K2HgO2 in I4/mmm / HSE06 hybrid DFT / theoretical smallest direct band-gap energy E_g,dir: 3.69 eV
cubic GeMg2S4 in Fd-3m / HSE06 hybrid DFT / theoretical smallest direct band-gap energy E_g,dir: 1.25 eV
monoclinic KOTl in C2/m / HSE06 hybrid DFT / theoretical smallest direct band-gap energy E_g,dir: 2.48 eV
orthorhombic lithium metasilicate in Cmc2_1 / r2SCAN meta-GGA / theoretical smallest direct band-gap energy E_g,dir: 6.38 eV
trigonal Ca4Li2O5 in P-3m1 / r2SCAN meta-GGA / theoretical smallest direct band-gap energy E_g,dir: 4.61 eV
trigonal ordered K0.5Na1.5ThP2 in P-3m1 / HSE06 hybrid DFT / theoretical smallest direct band-gap energy E_g,dir: 1.86 eV
SrSbF5 in Pbcm / HSE06 hybrid DFT / theoretical smallest direct band-gap energy E_g,dir: 6.33 eV / theoretical E_g^SOC: 6.13 eV
NaCl-type copper(I) iodide / HSE06 hybrid DFT / theoretical smallest direct band-gap energy E_g,dir: 3.13 eV; vs measured: CuI (F-43m): band gap 2.95 eV (298 K)
rhombohedral barium cerate in R-3c / HSE06 hybrid DFT / theoretical smallest direct band-gap energy E_g,dir: 4.13 eV; vs measured: BaCeO3 (Pnma): band gap 4.1 eV (optical absorption)
ScSbO4 in P2/c / r2SCAN meta-GGA / theoretical smallest direct band-gap energy E_g,dir: 3.71 eV
orthorhombic Li2O6PoSn in Pnn2 / HSE06 hybrid DFT / theoretical smallest direct band-gap energy E_g,dir: 2.74 eV
tetragonal BaO6PbTi2 in P4mm / HSE06 hybrid DFT / theoretical smallest direct band-gap energy E_g,dir: 3.63 eV
hexagonal CuLa3S7Sn in P6_3 / HSE06 hybrid DFT / theoretical smallest direct band-gap energy E_g,dir: 2.90 eV / theoretical E_g^SOC: 2.86 eV
monoclinic O6ReTa in P2_1 / HSE06 hybrid DFT / theoretical smallest direct band-gap energy E_g,dir: 2.53 eV
monoclinic B3O6Sb in C2 / HSE06 hybrid DFT / theoretical smallest direct band-gap energy E_g,dir: 5.85 eV
NaBaSb in P-62m / HSE06 hybrid DFT / theoretical smallest direct band-gap energy E_g,dir: 1.35 eV
Li2OsO5 in I4mm / HSE06 hybrid DFT / theoretical smallest direct band-gap energy E_g,dir: 2.75 eV
rhombohedral Cl3MgNa in R-3 / HSE06 hybrid DFT / theoretical smallest direct band-gap energy E_g,dir: 6.81 eV
Pb2HfO6 in Pbcn / HSE06+D3 / theoretical smallest direct band-gap energy E_g,dir: 2.36 eV / density: 9.93 g/cm³ / formation energy ΔE_cp relative to the most competing phases: 20 meV per atom
KYTe2 in R-3m / HSE06 hybrid DFT / theoretical smallest direct band-gap energy E_g,dir: 3.02 eV
tetragonal lutetium tantalate in I4_1/a / HSE06 hybrid DFT / theoretical smallest direct band-gap energy E_g,dir: 6.14 eV
triclinic Cs3GdO3 in P-1 / r2SCAN meta-GGA / theoretical smallest direct band-gap energy E_g,dir: 2.75 eV
tetragonal BeCu2S2 in P4_12_12 / HSE06 hybrid DFT / theoretical smallest direct band-gap energy E_g,dir: 2.07 eV
hexagonal AcBrS in P6_3mc / HSE06 hybrid DFT / theoretical smallest direct band-gap energy E_g,dir: 4.30 eV
chalcopyrite cadmium germanium arsenide in I-42d / HSE06+D3 / theoretical smallest direct band-gap energy E_g,dir: 0.71 eV / density: 5.73 g/cm³ / formation energy ΔE_cp relative to the most competing phases: -13 meV per atom; vs measured: band gap 0.57 eV, density 5.6 g/cm³ (chalcopyrite, pycnometric)
orthorhombic Au3BrI2 in Cmme / HSE06 hybrid DFT / theoretical smallest direct band-gap energy E_g,dir: 2.23 eV
cesium bismuth bromide perovskite / HSE06 hybrid DFT / theoretical smallest direct band-gap energy E_g,dir: 3.15 eV; vs measured: optical gap 2.84 eV (at the exciton peak, at room temperature, by spectroscopic ellipsometry, on a single crystal)
rhombohedral sodium orthonitrate in R3c / r2SCAN meta-GGA / theoretical smallest direct band-gap energy E_g,dir: 4.72 eV
BaYCuPo3 in Cmcm / HSE06 hybrid DFT / theoretical smallest direct band-gap energy E_g,dir: 1.34 eV
hexagonal thallium(III) chloride in P-62c / HSE06 hybrid DFT / theoretical smallest direct band-gap energy E_g,dir: 2.57 eV
α-calcium silicon nitride / HSE06 hybrid DFT / theoretical smallest direct band-gap energy E_g,dir: 4.90 eV; vs measured: optical gap 4.16 eV (orthorhombic, powder, diffuse reflection spectrum)
kermesite (antimony oxysulfide) / HSE06 hybrid DFT / theoretical smallest direct band-gap energy E_g,dir: 1.96 eV